| Crystal | Symmetry | System | Functional | Bulk elastic modulus [GPa] | observed |
|---|---|---|---|---|---|
| cubic SnTe | - | at 6 GPa | PBEsol | 73 | SnTe (cubic, Fm-3m) at ambient pressure: bulk modulus = 43.5 GPa (300 K) |
| In2SbAs | P-4m2 | - | PBEsol | 48 | - |
| Al₂PAs | No. 115 | +1.5% biaxial strain in the (001) plane | PBEsol | 75 | - |
| SrZn₅ | No. 191 | - | PET-OMAD-S (machine-learned potential) | 63 | - |
| Sr2TeSe | P4/mmm | - | PET-OMAD-S (machine-learned potential) | 36 | - |
| alpha-Hf | - | - | PBEsol | 115 | bulk modulus = 109 GPa (hcp, polycrystal, 298 K) |
| ScInN₂ | No. 166 | - | MACE-MPA-0 (machine-learned potential) | 158 | - |
| SrCaS₂ | No. 123 | - | PBEsol | 57 | - |
| cubic SrF₂ | - | - | PBEsol | 74 | bulk modulus = 68.08 GPa (fluorite, 300 K, isothermal, ultrasonic pulse) |
| TaMoW2 | P4/mmm | - | PBEsol | 284 | - |
| periclase (MgO) | - | -2.4% biaxial strain in the (111) plane | PBEsol | 185 | unstrained MgO (rock salt, Fm-3m): bulk modulus = 162.8 GPa (single crystal, 300 K, Brillouin light scattering with XRD) |
| ZrW₃N₄ | No. 221 | - | PW91 | 325 | - |